First-principles data

* C8H5F3O2 (space group P21/c): HSE06 computed Eg (direct) 4.53 eV, computed band gap including spin-orbit coupling 4.46 eV
* orthorhombic Ta2O5 (space group Pmmn): HSE06 computed Eg (direct) 4.53 eV, computed band gap including spin-orbit coupling 3.85 eV, computed smallest direct gap including spin–orbit coupling (SOC) 4.47 eV; vs expt.: Ta2O5 (Amm2): band gap = 4.0 eV (powder, diffuse reflectance); Ta2O5 (orthorhombic): band gap = 4.1 eV